DFT results

GGA-PBE run on WSe3 (space group P4/ncc, no. 130) finished: calculated band gap = 0.6 eV
GGA-PBEsol run on BaCaTi2O6 (space group R3m, no. 160) (remark: without LO-TO splitting) finished: maximum zone-center phonon frequency (no LO-TO splitting) = 812 cm^-1
RPBE run on LiVSSe (space group Cm) finished: density of states within about 0.4 eV of the Fermi energy = 0.602 states/eV per atom, maximum site-projected spin moment = 1.476 μB
GGA-PBE run on Na3HfF8 (space group Cmcm, no. 63), biaxial ε∥ = -4.5%, (010) plane finished: lattice constant a = 7.186 Å, cell parameter along the b axis = 14.64 Å, lattice parameter c = 6.791 Å, mass per unit volume = 3.714 g/cm³, mean nearest-neighbor separation = 2.065 Å, longest Hf–X distance (X = first-shell neighbor) = 2.017 Å
HSE06@PBE run on As2STe2 (space group R3m) finished: calculated band gap = 0.5 eV
GGA-PBE run on Cu3CoN (space group R3m, no. 160), cell parameters taken from Ni3CoN finished: density of states within about 0.2 eV of the Fermi energy = 0.710 states/eV per atom, degree of spin polarisation around EF = -8.92 %, maximum site-projected spin moment = 0.333 μB
GGA-PBEsol run on CoFe (space group Cmmm) finished: density of states within about 0.2 eV of the Fermi energy = 0.886 states/eV per atom, average electron speed at the Fermi level = 3.539 10⁵ m/s, degree of spin polarisation around EF = -65.20 %, maximum site-projected spin moment = 2.598 μB, structural energy difference relative to the Pmm2 form = -2.46 meV per atom [experiment: CoFe (CuZn type, Pm-3m): ordered moment = 3 μB (for Fe, ordered state)]
revPBE run on Ru2FeTa (space group Fm-3m, no. 225) finished: calculated band gap = 0.0 eV
DFT-LDA run on stishovite (SiO2) (space group P42/mnm, no. 136) (remark: doubtful: it includes the strain energy of another functional's geometry) finished: E_f = -3.2 eV per atom [experiment: formation enthalpy = -874.4 kJ/mol (stishovite, 298 K)]
HSE06@PBE run on GaAl2N3 (space group Cm, no. 8), Cm ordering, 39% unlike pairs finished: calculated band gap = 4.6 eV [experiment: GaAl2N3 (alloy, P63mc): band gap = 4.87 eV (film, optical transmittance and reflectance)]
PET-MAD-S 1.6 (machine-learned potential) run on NbSSe, nanosheet, uniaxially strained in-plane by -0.75%, normal to a shortest lattice vector finished: energy relative to the unstrained structure = 0.257 meV per atom, uniaxial stress (tension positive) = -0.381 N/m
PET-OMat-S (machine-learned potential) run on Ti3Mn3InP (space group Amm2, no. 38) finished: lowest zone-centre optic mode frequency (negative when imaginary) = 95.47 cm^-1